Computed values

Q: What does vdW-DF3-opt1 give for yttrium palladium germanide (YPd$_2$Ge$_2$) (I4/mmm, tetragonal) (uniaxially strained by +1% along [100], zero transverse strain)?
A: The density of states within about 0.2 eV of the Fermi level is 0.517 states/eV per atom.

Q: What does r²SCAN+SOC give for intermetallic NbPt$_3$ (Pm$\bar{3}$m, cubic) (biaxially strained by +0.5% in the (001) plane)?
A: The density of states within about 0.2 eV of the Fermi level is 1.295 states/eV per atom, the mean Fermi velocity is 2.279 10⁵ m/s, the energy relative to the unstrained cell is 0.730 meV/atom and the mean in-plane stress, positive in tension is 1.479 GPa.

Q: What does DFT (PBEsol) give for intermetallic AuAg (P$\bar{3}$m1, trigonal)?
A: The density of states within about 0.2 eV of the Fermi level is 0.298 states/eV per atom, the mean Fermi velocity is 12.22 10⁵ m/s, the Drude plasma energy (mean over directions) is 8.485 eV, the Drude plasma energy (in the basal plane) is 8.890 eV, the Drude plasma energy (along c) is 7.609 eV and the resistivity times mean free path, ρλ (mean over directions) is 8.823 10⁻¹⁶ Ω m².
Experiment gives Au0.5Ag0.5 (alloy, Fm-3m) a plasma energy of 9.02 eV (film, Drude term of a Drude plus two-critical-point model).

Task: estimate the vdW-DF3-opt2 result for CuGeAsSe (R3m, rhombohedral).
Answer: density of states within about 0.2 eV of the Fermi level 0.180 states/eV per atom and mean Fermi velocity 4.295 10⁵ m/s

Q: What does DFT (PBEsol) give for vanadium niobium silicide (V$_4$NbSi$_4$) (I4/m, tetragonal)?
A: The density of states within about 0.2 eV of the Fermi level is 0.855 states/eV per atom.

Task: estimate the optPBE-vdW result for intermetallic VW (P4/nmm, tetragonal).
Answer: density of states within about 0.2 eV of the Fermi level 0.883 states/eV per atom and mean Fermi velocity 4.989 10⁵ m/s

Q: What does HSEsol give for niobium selenide (NbSe$_4$) (P4/mcc, tetragonal)?
A: The density of states within about 0.2 eV of the Fermi level is 0.178 states/eV per atom.

Task: estimate the r2SCAN meta-GGA result for intermetallic YMoGa (P4/nmm, tetragonal).
Answer: density of states within about 0.2 eV of the Fermi level 0.387 states/eV per atom, spin polarisation near the Fermi level 38.08 % and largest spin moment on one atom 0.267 μB